rhombohedral Ti2CrN (titanium chromium nitride) in R-3m, No. 166 (keeping the Zr2CrN lattice) was studied in DFT-r2SCAN, where its net spin moment equals 1.13 Bohr magnetons per atom. monoclinic Cu2CrInO4 (copper chromium indium oxide) in C2/m, No. 12 was studied in HSEsol (remark: not the ground state), where its net spin moment equals 0.00 Bohr magnetons per atom. Within DFT-PBEsol, IrPt2Ni in Pmmm is found to have a net spin moment of 0.07 Bohr magnetons per atom. orthorhombic Mn2RhB2 (manganese rhodium boride) in Cmmm, No. 65 (+4.5% shear deformation between [010] and [001]) was studied in DFT (LDA), where its net spin moment equals 0.95 Bohr magnetons per atom. Within DFT-r2SCAN, tetragonal GdCuMnGe2 (gadolinium copper manganese germanide) in I-4m2, No. 119 (-3.6% (100) biaxial strain, out-of-plane dimension fixed) is found to have a net spin moment of 2.16 Bohr magnetons per atom. Cu2MnSnOSe3 in Cm was studied in PBEsol+SOC, where its net spin moment equals 0.62 Bohr magnetons per atom. cubic intermetallic CoIr7 in Fm-3m, No. 225 was studied in DFT-HSE06, where its net spin moment equals 0.35 Bohr magnetons per atom. NiIn in P6/mmm (on the lattice of CuIn) was studied in DFT (LDA), where its net spin moment equals 0.00 Bohr magnetons per atom. When unstrained MnCo2Sn (Fm-3m) is measured, the saturation moment per atom is 1.27 μB (saturation magnetisation). Within mBEEF, MnCo2Sn in Fm-3m (+3.38% shear strain between [110] and [001]) is found to have a net spin moment of 1.32 Bohr magnetons per atom. tetragonal intermetallic CoMn3Ni4 in P4/mmm, No. 123 (uniaxial strain ε = +0.8% along [110]) was studied in BLYP (remark: not the ground state), where its net spin moment equals 0.97 Bohr magnetons per atom. VFeBi in P63/mmc was studied in PBEsol+SOC (remark: doubtful), where its net spin moment equals 0.50 Bohr magnetons per atom. Within DFT (LDA), orthorhombic intermetallic Ti4Co3Cu in Pmmm, No. 47 (+4.5% shear deformation between [100] and [010]) is found to have a net spin moment of 0.00 Bohr magnetons per atom. rhombohedral nickel stannate in R-3, No. 148 (uniaxial ε_[11-20] = -2.25%, ε_⊥ = 0) was studied in r2SCAN+rVV10, where its net spin moment equals 0.40 Bohr magnetons per atom. Within DFT (LDA), rhombohedral CsRhF6 (cesium rhodium fluoride) in R-3, No. 148 is found to have a net spin moment of 0.25 Bohr magnetons per atom. Within DFT-HSE06, tetragonal Cs2SrMnI4Br2 in I4/mmm, No. 139 is found to have a net spin moment of 0.50 Bohr magnetons per atom. AgMnInS3 in P1 was studied in Hartree-Fock, where its net spin moment equals 0.00 Bohr magnetons per atom.